Within rVV10, sodium bromate [P2_13, cubic] is found to have a G (polycrystalline average) of 19.6 GPa, an isotropic Young's modulus of 49.6 GPa, an isotropic Poisson's ratio of 0.266, an elastic stiffness c11 of 66.5 GPa, an elastic stiffness c12 of 19.7 GPa and an elastic stiffness c13 of 19.7 GPa. Measurements on NaBrO3 (P213) find a shear modulus of 16.69 GPa (cubic, single crystal, 300 K, Hill average of single-crystal constants, adiabatic, ultrasonic pulse), a Poisson's ratio of 0.263 (cubic, single crystal, 300 K, Hill average of single-crystal constants, adiabatic, ultrasonic pulse), a C11 of 55.78 GPa (298 K, ultrasonic pulse superposition) and a C12 of 19.1 GPa (cubic, single crystal, 298 K).
rocksalt ytterbium arsenide was studied in r2SCAN0, where its unit cell dimension a equals 5.836 Å. Experimentally, YbAs (Fm-3m) has a = 5.698 Å (NaCl type).
ZnTmCsTe3 [Cmcm, orthorhombic] was studied in AM05, where its unit cell dimension a equals 4.334 Å, its lattice parameter b equals 17.194 Å and its lattice parameter c equals 11.450 Å. In the lab, ZnTmCsTe3 (Cmcm) shows a = 4.347, b = 16.712, c = 11.516 Å (153 K, diffraction, on the paper's own axes).
trirutile-type nickel tantalate (lattice parameters and atomic positions from r2SCAN+U) was studied in r2SCAN+U with independent particles and HSE06's gap, where absorption reaches 1 per μm (remark: by direct transitions alone, 0.24 eV above the indirect gap), where its computed optical energy gap equals 4.66 eV.